crystal	space group	system	theory	remark	result	measured
SnSSe	P6₃mc	Sb replacing S, sublattice concentration 1/8	HLE17	-	theoretical widest gap near the Fermi level 0.261 eV; theoretical gap between filled and empty levels 0.000 eV	SnSSe (alloy, P-3m1): band gap = 1.59 eV (nanostructure, diffuse reflectance)
CrB-type YGe	-	-	r2SCAN	-	density of states within about 0.2 eV of the Fermi level 0.454 states/eV per atom; mean Fermi velocity 5.127 10⁵ m/s	-
PtNi₅Al₆	Cmmm	(010) surface, slab thickness = 18.5 Å	HISS	-	density of states within about 0.2 eV of the Fermi level 0.292 states/eV per atom	-
Mg₄AgGa₅	P4/mmm	-	PBEsol	-	lowest optical phonon at the zone centre (negative if imaginary) 27.65 cm⁻¹	-
Sr2Pd6Sn	C2/m	-	r2SCAN	-	elastic Debye temperature 237.7 K	-
Y₃RhPd₂InSn₂	Amm2	(110) surface, slab thickness = 5.3 Å	HSE06	-	density of states within about 0.2 eV of the Fermi level 0.529 states/eV per atom	-
CsMnCrF₆	P312	-	PBEsol+DMFT	-	largest lasting moment of a d shell in the paramagnet 4.913 μB; largest instantaneous moment of a d shell 4.921 μB	-
Y6TaNbO14	C2	-	LDA	-	mean electron effective mass 1.17 electron masses	-
Ag₂La₄HgSn	Pmmm	Sb replacing Sn, sublattice concentration 1/4	r2SCAN	-	lattice constant a 3.812 Å; lattice constant b 7.738 Å; lattice constant c 7.869 Å; mean distance from the doped site to its 14 nearest neighbours 3.604 Å; change in volume per atom -0.098 %	-
Au₄Ag₇Sb	C2/m	(100) surface, slab thickness = 13.0 Å	LDA	doubtful: it includes the strain energy of another functional's geometry	surface energy 1.50 J/m²	-
BaLaNO	R3m	-	vdW-DF	-	theoretical band gap 1.08 eV	-
CaLa₄Te₅	I4/mmm	(110) surface, slab thickness = 12.7 Å	r2SCAN	-	work function 2.87 eV	-